Mg4CuGa (I422), +3% biaxial strain in the (100) plane
functional: r2SCAN
calculated energy band gap: 0.00 eV

TaWS3Te (P3m1)
functional: rev-vdW-DF2
remark: without LO-TO splitting
top zone-centre optical mode: 386 cm⁻¹

MgCrO4 (Cmcm)
functional: optPBE-vdW
atomic volume: 12.4 Å^3/atom
experiment: volume 11.78 Å³/atom (diffraction)

Li3TaO4 (C2/m), biaxial ε_∥ = -2%, (001) plane
functional: HSE06
calculated minimum vertical band gap: 3.904 eV
experiment: unstrained Li3TaO4 (alloy, Fm-3m): smallest direct gap 4.95 eV (diffuse reflectance)

L12 VPd3
functional: r2SCAN
total magnetic moment per atom: 0.34 Bohr magnetons per atom

Fe3RuSi4 (Im-3m)
functional: r2SCAN
transverse sound velocity v_t of the polycrystalline aggregate: 4.084 km s⁻¹
θ_D from elastic constants: 614.0 K

Ru2Si (P-62m)
functional: PBEsol
atomic volume: 13.2 Å^3/atom

ScZrAg4Ga2 (P-6m2)
functional: PBEsol
atomic volume: 18.3 Å^3/atom

Ba2MgSeO6 (Fm-3m)
functional: MN15
calculated minimum vertical band gap: 5.421 eV

BaLa2Cd (P4mm)
functional: HSE06
remark: without LO-TO splitting
top zone-centre optical mode: 100 cm⁻¹

SrPd2Sb (R-3m)
functional: BEEF-vdW
N(E) within ~0.2 eV of E_F: 0.492 states/eV per atom
mean carrier speed at the Fermi energy: 5.498 10⁵ m/s

Cu4Ni2Sn3Sb3 (R32)
functional: TPSS
remark: doubtful: it includes the strain energy of another functional's geometry
formation energy referenced to the P-6m2 phases of Ni2SnSb and Cu2SnSb: 5.073 meV per atom